Simulation summary

formula  symmetry  case  method  remark  result  measured
body-centered cubic tin  -  -  r2SCAN  -  average volume per atom 27.1 Å³ per atom  Sn (I41/amd): volume = 27.06 Å³/atom (298 K, diffraction)
monoclinic ordered YSc0.5In1.5N3  C2  -  HSEsol  -  calculated minimum direct band gap 2.340 eV  -
rhombohedral intermetallic SrLa  R-3m  -  PET-MAD-S 1.6 (machine-learned potential)  -  Debye characteristic temperature from elastic data 128.8 K  -
Pt4Ge3Si3  P-6m2  +1% uniaxial strain along [11-20]  PET-OMAD-S (machine-learned potential)  -  average volume per atom 16.7 Å³ per atom  -
As2AlB3N6  P3m1  at 2 GPa  PBE+D3(BJ)  -  cell length a 2.660 Å; unit cell dimension c 20.30 Å; volumetric mass density 3.915 g/cm3; average nearest-neighbor distance ⟨dNN⟩ 1.715 Å; shortest As nearest-neighbour distance 1.860 Å; first-shell As bond distance (max.) 2.010 Å  -
tetragonal Ba3SnTi2O9 (barium tin titanium oxide)  P4/mmm  -  RPBE  -  conduction-band effective mass 0.65 mₑ  -
Pt3Ni3Si2  Pmmm  -  PBE  -  density of states within about 0.2 eV of the Fermi energy 0.437 states/eV per atom  -
monoclinic Y3AlN4 (yttrium aluminum nitride)  Pm  -  HSE03  -  calculated minimum direct band gap 2.615 eV  -
rutile nickel fluoride  -  +1.6% biaxial strain parallel to (001), zero out-of-plane strain  PBEsol  without LO-TO splitting  maximum zone-center phonon frequency (no LO-TO splitting) 462 cm⁻¹  -
orthorhombic intermetallic IrCoCu2Al4  Cmm2  uniaxial strain ε = +0.75% along [010]  PBE  -  average volume per atom 13.2 Å³ per atom  -
trigonal ReWS3Se  P3m1  -  r2SCAN  doubtful: it includes the strain energy of another functional's geometry  ΔHf -0.53 eV per atom  -
trigonal bismuth bromide  P-31m  -  HSE06@PBE  -  calculated minimum direct band gap 3.322 eV  -
tetragonal intermetallic RhCu2  I4/mmm  -  PBEsol  -  volumetric mass density 10.43 g/cm3; average nearest-neighbor distance ⟨dNN⟩ 2.538 Å; cell length a 2.614 Å; unit cell dimension c 10.71 Å; mean Rh-site bond distance (CN = 12) 2.606 Å  -
monoclinic ordered ZnGa0.5Al1.5O4  Cm  uniaxial strain ε = +1% along [010]  PBEsol  -  cell length a 17.11 Å; cell parameter along the b axis 3.121 Å; unit cell dimension c 5.322 Å; volumetric mass density 4.812 g/cm3; average nearest-neighbor distance ⟨dNN⟩ 1.903 Å; shortest Zn nearest-neighbour distance 1.946 Å  -
monoclinic Li2As3 (lithium arsenide)  C2/m  -  PBE  -  volumetric mass density 3.485 g/cm3; average nearest-neighbor distance ⟨dNN⟩ 2.483 Å; cell length a 6.267 Å; cell parameter along the b axis 16.27 Å; unit cell dimension c 4.873 Å; lattice angle β of the conventional cell 113.7 degrees  -
monoclinic Cs4Sb3Br3  Cm  -  PBE  -  ΔHf -1.18 eV per atom  -
hexagonal intermetallic ZrRuBi  P-62m  under 4 GPa  PBEsol  -  volumetric strain -2.375 %  -
Ca3Cu2FeO6  P4/mmm  -  PBEsol  -  calculated band gap 0.00 eV  -
orthorhombic ordered Mg0.5Cd0.5S0.5Se0.5  Pmm2  -3% biaxial strain parallel to (001), zero out-of-plane strain  PBEsol  -  strain-induced change in total energy 17.63 meV per atom; half-trace of the in-plane stress tensor (compression negative) -3.966 GPa  -
ScYN2  P4/mmm  -  SevenNet-l3i5 (machine-learned potential)  -  ΔHf -1.75 eV per atom  -
2H-tungsten diselenide  -  -2.25% biaxial strain parallel to (0001), zero out-of-plane strain  LDA (VWN)  -  calculated band gap 0.81 eV  unstrained WSe2 (2H, P63/mmc): band gap = 1.2 eV
Ge3Si8C  Cm  -1.5% uniaxial strain along [100]  PBEsol  -  average volume per atom 19.6 Å³ per atom  -
trigonal GeSn2C3  P3m1  under 8 GPa  rev-vdW-DF2  -  cell length a 2.976 Å; unit cell dimension c 10.96 Å; volumetric mass density 6.839 g/cm3; average nearest-neighbor distance ⟨dNN⟩ 1.962 Å; shortest C nearest-neighbour distance 1.445 Å; first-shell C bond distance (max.) 1.794 Å  -
rhombohedral Mg2PCl  R3m  -  SevenNet-l3i5+D3(BJ) (machine-learned potential)  -  lowest zone-centre optic mode frequency (negative when imaginary) 66.85 cm⁻¹  -